Computed values

rhombohedral CrBiSe2 (R-3m) | SevenNet-l3i5 (machine-learned potential) | volume: 24.7 Å³ per atom
Sc4AsSe3 (I4/mmm) | SevenNet-0 (machine-learned potential) | volume: 20.7 Å³ per atom
triclinic C28H26N4S4 (P-1), under an applied pressure of 1.5 GPa | DFT (LDA) (remark: doubtful: the cell isn't fully relaxed) | volume: 8.6 Å³ per atom [observed: C28H26N4S4 (P-1) at ambient pressure: volume = 10.55 Å³/atom (133 K, diffraction)]
ZrTiCrC (P-6m2) | SevenNet-l3i5 (machine-learned potential) (remark: doubtful: it relaxed to a cell whose proportions differ from the given one's by over 8%) | volume: 14.3 Å³ per atom
trigonal Ga2Al2Se3S (P3m1) | r2SCAN+D3(BJ) | volume: 23.9 Å³ per atom
rhombohedral Sr2PI (R-3m) | DFT-PBEsol | volume: 33.3 Å³ per atom
trigonal Mo2CrRuN4 (P-3m1) | HSE12s | volume: 9.4 Å³ per atom
orthorhombic AgNiCuAl (Pmmm) | optPBE-vdW | volume: 13.7 Å³ per atom
tetragonal Nb3Ag (P4/nmm) | PET-OMat-S (machine-learned potential) | volume: 18.2 Å³ per atom
orthorhombic tridymite (SiO2) (C2221) | DFT-PBEsol | volume: 15.3 Å³ per atom [observed: volume = 15.08 Å³/atom (diffraction)]
hexagonal Sr2Ag2PSb (P-6m2), ε_biax = +3% in the (10-10) plane | PET-OMAD-S (machine-learned potential) | volume: 26.2 Å³ per atom
α-TiPt, uniaxial [010] strain of +3% | DFT-r2SCAN | volume: 15.7 Å³ per atom [observed: unstrained TiPt (Pm-3m): volume = 16.26 Å³/atom (diffraction)]
tetragonal Pt3Ni3PdSi2 (I-4m2), under an applied pressure of 6 GPa | MS-PBEl | volume: 14.2 Å³ per atom
V4N3 (I4/mmm) | DFT-r2SCAN | volume: 9.4 Å³ per atom
cubic LaYO3 (Pm-3m) | DFT-r2SCAN | volume: 15.8 Å³ per atom
rhombohedral Mg3CrO6 (R3) | DFT-r2SCAN | volume: 9.9 Å³ per atom